First-principles data

1. SnCuAu2 (R3m), -1% biaxial strain in the (10-10) plane: SevenNet-0 (machine-learned potential) mean atomic volume 20 A^3/atom
2. Y2Se3 (R-3c): r²SCAN calculated Eg^dir 2.615 eV
3. hexagonal MoP: r²SCAN mean atomic volume 14 A^3/atom [experiment: volume 14.35 Å³/atom (diffraction)]
4. Ga3PSb2 (P3m1): GGA-PBEsol ΔHf -0.1 eV atom⁻¹